CuInSe2 [No. 194]; r2SCAN+D4; bulk modulus 56 GPa; vs experiment: CuInSe2 (chalcopyrite, I-42d): bulk modulus 53.6 GPa
Cs2HgPBr6 [No. 123]; SevenNet-l3i5 (machine-learned potential); bulk modulus 24 GPa
PtCoSi [No. 156]; MACE-MPA-0 (machine-learned potential); bulk modulus 189 GPa
YSiGeTaO8 [No. 119]; SevenNet-0 (machine-learned potential); bulk modulus 182 GPa
ScInGa2O6 [No. 146]; SevenNet-l3i5 (machine-learned potential); bulk modulus 178 GPa
Ti2VMoN4 [Cm]; PET-MAD-S 1.6 (machine-learned potential); bulk modulus 285 GPa
Hg2SSe [P3m1]; PET-OMAD-S (machine-learned potential); bulk modulus 53 GPa
HfTa3CN3 [Amm2]; PET-OMat-S (machine-learned potential); bulk modulus 296 GPa
ZnTiCTe [No. 160]; SevenNet-l3i5 (machine-learned potential); bulk modulus 33 GPa
GaAlSb2 [No. 156]; PET-MAD-S 1.6 (machine-learned potential); bulk modulus 51 GPa
In3Al2As4Bi [R3m]; MACE-MPA-0 (machine-learned potential); bulk modulus 48 GPa
Fe3PdNi2 [C2/m]; PET-OMat-S (machine-learned potential); bulk modulus 157 GPa
In2GaSb2P [Imm2]; GGA-PBEsol; bulk modulus 52 GPa
cubic TiC; AM05; bulk modulus 272 GPa; vs experiment: bulk modulus 242 GPa (cubic, polycrystal, 293 K)
LaEuO3 [No. 156]; GGA-PBEsol; bulk modulus 124 GPa
TiAgCu2 [Fm-3m]; PET-OMat-S (machine-learned potential); bulk modulus 129 GPa
Y2Al5N7 [R-3m]; PET-MAD-S 1.6 (machine-learned potential); bulk modulus 214 GPa
Sn4SSeTe2 [C2/m]; PET-OMAD-S (machine-learned potential); bulk modulus 49 GPa
Ti2NbCP2 [No. 156]; SevenNet-l3i5 (machine-learned potential); bulk modulus 163 GPa
Zn6SSe5 [No. 8]; PET-OMAD-S (machine-learned potential); bulk modulus 65 GPa
HgZnS2 [No. 186], in the HgZnSe2 lattice; GGA-PBEsol; bulk modulus 32 GPa
Mg3GeZn2O6 [No. 1]; MACE-MPA-0 (machine-learned potential); bulk modulus 93 GPa
TaVC2 [No. 123]; PET-OMat-S (machine-learned potential); bulk modulus 299 GPa
Gd2O3 [No. 115]; SevenNet-l3i5 (machine-learned potential); bulk modulus 111 GPa; vs experiment: Gd2O3 (Ia-3): bulk modulus 125 GPa (powder, equation of state)